At the r2SCAN0 level, TbB4 (space group No. 127) shows a lattice constant a of 7.090 Å and a lattice constant c of 4.015 Å. Experimentally, TbB4 (P4/mbm) has a = 7.118, c = 4.029 Å (tetragonal).

According to PBE+U, Ba3Cr2O8 (space group No. 166) has a volume of 16 Å³ per atom. Experimentally, it has a volume of 15.68 Å³/atom (296 K, diffraction).

At the MS2 level, NdB6 (space group No. 221) shows a formation energy of -0.5 eV per atom. In the lab, it shows a formation enthalpy of -327 kJ/mol (at 298 K).

At the GGA-PBEsol level, cubic Laves phase TaCo2 shows a spin moment of Co of 0.30 μB.

At the r²SCAN level, skutterudite CoAs3 (space group No. 204) shows a bulk modulus of 126 GPa. When CoAs3 (Im-3) is measured, the bulk modulus is 101 GPa (skutterudite).

According to HSE, MAX-phase V2GeC (remark: the same as without the splitting, since it is a metal in HSE06) has a highest phonon at Γ with LO-TO splitting of 674 cm⁻¹.

According to revPBE, hexagonal YInO3 (space group No. 185) has a calculated least direct gap of 2.24 eV.

According to revPBE, PbCu2O2 (space group No. 15) has a formation energy of -0.6 eV per atom.

According to r2SCAN+D3, alpha-V2O5 has a formation energy of -2.5 eV per atom. Measurements on V2O5 (Pmmn) find a formation enthalpy of -1561.5 kJ/mol.

According to rVV10, marcasite-type OsP2 (space group No. 58) has a volume of 15 Å³ per atom. Experimentally, it has a volume of 14.64 Å³/atom (diffraction).

At the optB86b-vdW level, pyrite-type RuS2 shows a volume of 15 Å³ per atom. Experimentally, it has a volume of 14.72 Å³/atom (diffraction).

According to r2SCAN0, CdCl2-type NiI2 (space group No. 166) (remark: in its own antiferromagnetic order) has a magnetic moment of 0.0 μB per atom.

According to PBE+D3, wolframite InNbO4 has an isotropic shear modulus of 61.9 GPa, an isotropic Young's modulus of 165 GPa, an isotropic Poisson's ratio of 0.335, an elastic constant C11 of 245 GPa, an elastic constant C12 of 139 GPa and an elastic constant C13 of 140 GPa.

At the AM05 level, GdN (space group No. 225) shows a spin moment of Gd of 6.85 μB. In experiments on GdN (Fm-3m), the ordered moment is 7 μB (film, 79.4 nm, for Gd, SQUID saturation magnetisation).

At the BLYP level, CdSiO3 (space group No. 14) shows a lattice constant a of 7.119 Å, a lattice constant b of 7.429 Å, a lattice constant c of 15.543 Å and a cell angle β of 95.18 degrees. As measured, it has a = 6.946, b = 7.256, c = 15.07 Å (on the paper's own axes).

At the PBE+D3 level, TaCl5 (space group No. 12) shows a formation energy of -1.5 eV per atom. Experiment gives TaCl5 (C2/m) a formation enthalpy of -859 kJ/mol (monoclinic, 298 K).

According to HSE, CsYHgSe3 (space group Cmcm) has a volume of 32 Å³ per atom. Measurements on it find a volume of 30.65 Å³/atom (153 K, diffraction).

At the r2SCAN0 level, Ba3InS4Cl (space group No. 140) shows a lattice constant a of 8.391 Å and a lattice constant c of 14.439 Å. When Ba3InS4Cl (I4/mcm) is measured, a = 8.361, c = 14.381 Å (296 K, diffraction).

At the revTPSS level, Mn3B4 (space group No. 71) shows a magnetic moment of 0.3 μB per atom.

According to GGA-PBE, thiospinel ZnCr2S4 has a bulk modulus of 87 GPa. Experiment gives ZnCr2S4 (Fd-3m) a bulk modulus of 96 GPa (300 K, synchrotron powder XRD in a diamond anvil cell with helium).

According to GGA-PBE, Cs3Bi2Br9 (space group P-3m1) has a volume of 42 Å³ per atom. As measured, Cs3Bi2Br9 (P-3m1) has a volume of 38.79 Å³/atom (diffraction).

According to BEEF-vdW, hcp Gd (space group No. 194) has a spin moment of Gd of 7.23 μB. As measured, it has an ordered moment of 6.44 μB (single crystal, for Gd, local 4f moment by spin density integration, below saturation at unstated measurement temperature, excludes conduction electron polarization, polarized neutron diffraction).

At the PBEsol, at 300 K with vibrations, on the crystal relaxed again in that level, hcp Sc shows a volume of 24 Å³ per atom. In the lab, it shows a volume of 25.00 Å³/atom (diffraction).

At the r2SCAN0 level, cubic Mg2Si shows a lattice constant a of 6.324 Å. Experiment gives it a = 6.39 Å (β, cubic, precipitate phase in Al-Mg-Si alloys).